Computed values

| crystal | space group | functional | remark | result | experiment |
|---|---|---|---|---|---|
| ordered Hf0.5Zr0.25Ti0.25O2 | Pm, monoclinic | PBEsol | - | electron band mass 1.25 m0 | - |
| PtNi6Cu | P4/mmm, tetragonal | r2SCAN | - | B0 213 GPa | - |
| SrAgAl | P-62m, hexagonal | vdW-DF2 | - | density of states N(E) averaged over approximately EF ± 0.2 eV 0.584 states/eV per atom | - |
| Ba2WCuO6 | I4/mmm, tetragonal | r2SCAN | - | V/N 13.5 Å^3/atom | Ba2WCuO6 (I4/m): volume 13.37 Å³/atom (diffraction) |
| In3Al2Ga2P2As5 | Cm, monoclinic | PBEsol | - | formation energy -0.30 eV/atom | - |
| Mg6TeSe5 | C2/m, monoclinic | r2SCAN | - | V/N 21.4 Å^3/atom | - |
| Cs2LaYO4 | P2/m, monoclinic | optB88-vdW | doubtful: it includes the strain energy of another functional's geometry | formation energy -3.01 eV/atom | - |
| ordered In0.6Ga0.4P0.8As0.2 | I-4m2, tetragonal | B1WC | - | computed lowest direct band-gap energy E_dir 1.363 eV | - |